| crystal | space group | system | theory | remark | result | experiment |
|---|---|---|---|---|---|---|
| wurtzite HgTe | P63mc | (10-10) surface, 4.0 Å film | DFT-PBEsol | - | CBM depth below vacuum 4.0 eV | HgTe (F-43m): electron affinity = 5.5 eV |
| GaAlO3 | R32, #155 | - | DFT (LDA) | - | formation enthalpy -2.9 eV atom⁻¹ | - |
| LuN (lutetium nitride) | Fm-3m, #225 | (001)-oriented surface, d_slab = 9.4 Å | DFT-PBEsol | - | ionization potential 3.3 eV | - |
| In4SbAs3 | I-42m, #121 | - | DFT-PBEsol | doubtful: the cell and its end members may not have kept one structure | ΔE_mix vs. I-4m2 InSb and I-4m2 InAs 6.459 meV per atom | - |
| Cd3Zn3S4Se2 | P3m1, #156 | - | SevenNet-0 (machine-learned potential) | - | c44 15.74 GPa | - |
| ScInAl2N4 | P2/m, #10 | neutral In on the Al site (site 1 of 2), supercell of 32 atoms | WC | - | computed maximum gap around the Fermi energy 1.667 eV; computed occupied-unoccupied gap 1.667 eV | - |
| InSe | R3m | sheet, 1 layer | HSE06@PBE | - | computed VBM–CBM gap 2.4 eV | InSe (gamma, layered, R3m): optical gap = 1.9 eV (few layers, 2 layers, photoluminescence) |
| Mg2Pb2SSe3 | P1, #1 | neutral S vacancy (next to 2 Mg and 4 Pb), supercell of 32 atoms | HSE06@PBE | - | computed maximum gap around the Fermi energy 0.925 eV; computed occupied-unoccupied gap 0.925 eV | - |
| Sc3Ta3Cd2 | P-4m2, #115 | Nb substitutional on Ta (next to 4 Cd, 4 Sc and 4 Ta), 1 in every 12 substituted | DFT-PBE | - | a-axis lattice constant 4.362 Å; c lattice constant 8.492 Å; average nearest-neighbor distance at the 12-coordinate dopant site 3.009 Å; relative change in volume per atom -0.013 % | - |
| Hf2Ti3N5 | I4/mmm, #139 | - | DFT-PBEsol | - | near-Fermi-level density of states (DOS, window half-width ≈ 0.4 eV) 0.375 states/eV per atom | - |
| CoAl (cobalt aluminide) | - | slab cut parallel to the (110) plane, thickness of about 8 Å, with substitution of the outermost Al by Pt | DFT-PBE | - | near-Fermi-level density of states (DOS, window half-width ≈ 0.2 eV) 1.234 states/eV per atom; spin polarization near the Fermi level -63.43 %; largest local spin magnetic moment μ_spin 1.775 Bohr magnetons | - |
| YScIn2N4 | R3m, #160 | Ba substitutional on Y, 1 in every 4 substituted | DFT-PBEsol | - | cell spin magnetic moment 0.933 Bohr magnetons; largest local spin magnetic moment μ_spin 0.094 Bohr magnetons | - |
| rock-salt TaC | Fm-3m | O substituting for C, 1 in 16 | DFT-PBE | doubtful: it includes the strain energy of another functional's geometry | substitutional energy -2.2 eV | - |
| FePtNi | P3m1, #156 | - | DFT-PBEsol | - | near-Fermi-level density of states (DOS, window half-width ≈ 0.4 eV) 0.968 states/eV per atom; spin polarization near the Fermi level -49.47 %; largest local spin magnetic moment μ_spin 2.775 Bohr magnetons | - |
| GaAl4Sb5 | R3m | (11-20) surface, 6.6 Å film | DFT (LDA) | doubtful: it includes the strain energy of another functional's geometry | specific surface energy 0.7 J m-2 | - |
| Ga4AlAs5 | Cm | (11-20) surface, 6.0 Å film | DFT (LDA) | - | ionization potential 5.2 eV | - |